cadmium cyanamide (CdCN2) in R-3m, #166, biaxial ε_∥ = -0.5%, (0001) plane by r²SCAN => mean atomic volume 13 Å3/atom; vs measured: unstrained CdCN2 (R-3m): volume = 13.10 Å³/atom (diffraction)
NbRuGe in P-6m2, #187 by rev-vdW-DF2 => density of states N(E) averaged over approximately E_F ± 0.2 eV 0.522 states/eV per atom, mean Fermi velocity ⟨v_F⟩ 5.505 10⁵ m/s, arithmetic mean of the Voigt and Reuss shear moduli 82.69 GPa, E_VRH 219.1 GPa, single-crystal elastic constant C11 368.9 GPa, single-crystal elastic constant C12 208.5 GPa
PtPd6Au in Fm-3m, #225 by SevenNet-l3i5 (machine-learned potential) => formation energy from the elements 0.0 eV atom⁻¹
LiSr2AgO4 in P4/mmm, #123 by r²SCAN (remark: without LO-TO splitting) => highest Γ-point phonon frequency 584 cm⁻¹